Computed values

1. Ag1 Au1 Ga1 Sc1 (space group No. 216): GGA-PBEsol (remark: without LO-TO splitting) highest phonon wavenumber at q = 0 (without LO–TO splitting) 213 cm^-1
2. delafossite ScCuO2 (space group R-3m), Au substituting for Cu, 25% Au: B1WC calculated widest band gap in the vicinity of the Fermi level 3.286 eV, calculated energy separation between the highest filled and lowest empty states 3.286 eV [expt.: undoped ScCuO2 (3-layer polytype, R-3m): optical gap 3.88 eV (powder, UV-vis absorption spectra)]